Computed values

Q: What does HISS give for Zn2BiVO6 (P-1)?
A: The calculated widest band gap in the vicinity of the Fermi level is 4.846 eV and the calculated HOMO-LUMO energy gap ΔEHL is 4.846 eV.
In the lab, Zn2BiVO6 (P-1) shows a band gap of 2.4 eV (powder, diffuse reflectance).

Task: estimate the BEEF-vdW result for Mn substituting for Cr in CrOF3 (P41) (1 in 8) (remark: doubtful).
Answer: calculated widest band gap in the vicinity of the Fermi level 0.709 eV